1. Cr2 O7 Si2 in C2/m: r2SCAN (remark: not the ground state) maximum spin magnetic moment on a single atom 2.598 Bohr magnetons
2. Br2 Fe1 H4 O2 in C2/m: PBEsol+SOC maximum spin magnetic moment on a single atom 3.522 Bohr magnetons, largest single-atom μ_orb (magnitude) 0.109 Bohr magnetons
3. wolframite indium orthotantalate, Re incorporated on the Ta sublattice, 1 in 4: r2SCAN (remark: doubtful) maximum spin magnetic moment on a single atom 1.019 Bohr magnetons
4. AgBiW2O8 in C2/m, neutral H interstitial, 24-atom cell: r2SCAN (remark: doubtful: the result may have an error that comes from the set-up or the analysis) maximum spin magnetic moment on a single atom 0.392 Bohr magnetons
5. NaLaNiWO6 in P21/m: r2SCAN maximum spin magnetic moment on a single atom 1.663 Bohr magnetons
6. Al1 Cr1 F6 in R-3, (11-20) face, 9.9 Å film: r2SCAN+rVV10 maximum spin magnetic moment on a single atom 2.541 Bohr magnetons
7. GaTaO4 (gallium orthotantalate) in I4_1md, W incorporated on the Ta sublattice, 1 in 8: RS-DDH (remark: doubtful: the result may have an error that comes from the set-up or the analysis) maximum spin magnetic moment on a single atom 0.529 Bohr magnetons
8. Rb3CrH6 in Fm-3m, Sr substituting for Rb (12-fold site), 1 in 12: HSE06 maximum spin magnetic moment on a single atom 2.968 Bohr magnetons
9. Cr1 K3 O8 in I-42m: PBEsol maximum spin magnetic moment on a single atom 0.984 Bohr magnetons
10. C1 N4 Si2 in Aea2, Mn incorporated on the Si sublattice, 12.5% Mn: HSE06 (remark: doubtful: two programs disagree under PBEsol) maximum spin magnetic moment on a single atom 2.900 Bohr magnetons
11. Gd1 O2 in C2/m, (010) face, 3.9 Å film: LDA+U+SOC maximum spin magnetic moment on a single atom 6.813 Bohr magnetons, largest single-atom μ_orb (magnitude) 0.014 Bohr magnetons
12. Ba1 Fe2 O8 P2 in R-3: HLE16 maximum spin magnetic moment on a single atom 3.639 Bohr magnetons; vs experiment: ordered moment 5 μB (for Fe, powder neutron diffraction)
13. trirutile nickel tantalate: PBEsol maximum spin magnetic moment on a single atom 1.560 Bohr magnetons; vs experiment: ordered moment 1.93 μB (tri-rutile, for Ni, 2 K, neutron powder diffraction)
14. Au4 Cl11 K16 Te1 in I4/mmm: PBEsol maximum spin magnetic moment on a single atom 0.645 Bohr magnetons
15. Pu2O2S (plutonium(III) oxysulfide) in P-3m1: r2SCAN maximum spin magnetic moment on a single atom 4.351 Bohr magnetons
16. scheelite-type neodymium(III) arsenate, (001) face, 5.7 Å film: PBEsol maximum spin magnetic moment on a single atom 2.889 Bohr magnetons
17. CrBr2 (chromium dibromide) in P4_2/mnm, (001) face, 9.4 Å film: r2SCAN maximum spin magnetic moment on a single atom 3.832 Bohr magnetons
18. Mn3 Se6 V1 in R3: HSE03 (remark: not the ground state) maximum spin magnetic moment on a single atom 4.037 Bohr magnetons
19. Cd1 Cs1 F6 Ni1 Rb1 in F-43m: mBJ (remark: not the ground state) maximum spin magnetic moment on a single atom 1.865 Bohr magnetons
20. Al1 Mn2 Si1 in I4/mmm, (100) face, 3.7 Å film: AM05 maximum spin magnetic moment on a single atom 3.040 Bohr magnetons
21. Al2 Au2 U1 in Cmme, (110) face, 4.3 Å film: LDA (remark: not the ground state; doubtful: the result may have an error that comes from the set-up or the analysis) maximum spin magnetic moment on a single atom 2.292 Bohr magnetons
22. CoTeO3 (cobalt(II) tellurite) in Pnma, (001) face, 10.5 Å film: PBEsol (remark: not the ground state; doubtful: the result may have an error that comes from the set-up or the analysis) maximum spin magnetic moment on a single atom 2.463 Bohr magnetons
23. Cs1 Li1 Mn1 Te2 in I-4m2: AM05 (remark: not the ground state) maximum spin magnetic moment on a single atom 4.582 Bohr magnetons
24. ordered Rb0.5K0.5SnBi in P3m1, neutral Bi vacancy (site 1 of 2), 24-atom cell: r2SCAN+rVV10 maximum spin magnetic moment on a single atom 0.141 Bohr magnetons